Task: estimate the DFT-HSE06 result for MnGa2In6 (P-62m).
Answer: lowest zone-center optical phonon frequency (negative if imaginary) 36.33 cm⁻¹

Q: What does OFR2 give for La<sub>3</sub>Fe<sub>2</sub>Au<sub>2</sub> (C2/m) (remark: doubtful: it includes the strain energy of another functional's geometry)?
A: The heat of formation is -0.38 eV/atom.

Task: estimate the DFT-r2SCAN result for AgIrS<sub>2</sub> (R-3m) (at the lattice parameters of NaIrS<sub>2</sub>).
Answer: calculated E<sub>g</sub> 0.61 eV

Q: What does DFT-HSE06 give for Pt2Cu3 (C2/m)?
A: The calculated E<sub>g</sub> is 0.00 eV.

Task: estimate the MACE-MPA-0 (machine-learned potential) result for Ag<sub>6</sub>As<sub>2</sub>O<sub>6</sub>SeS (R3).
Answer: lowest zone-center optical phonon frequency (negative if imaginary) 19.36 cm⁻¹

Q: What does GAM give for ScAl2N3 (I-4m2) (remark: doubtful)?
A: The harmonic average of the effective mass of holes over crystal directions is 1.915 m_e.

Q: What does DD-r2SCANH+SOC give for Cs<sub>2</sub>SnP<sub>2</sub> (Ibam)?
A: The calculated direct gap E<sub>g</sub>,dir is 2.947 eV.

Q: What does GFN1-xTB (tight binding) give for ZrSe<sub>3</sub> (P2<sub>1</sub>/m) (under biaxial strain of +3% in the (001) plane)?
A: The mean atomic volume is 22.8 A^3/atom.
In the lab, unstrained ZrSe3 (P21/m) shows a volume of 23.74 Å³/atom (diffraction).